C8H6BrN3O2 [P-1] | r2SCAN+D3(BJ) | mean atomic volume 10.7 Å³/atom; vs expt.: volume 11.27 Å³/atom (298 K, diffraction)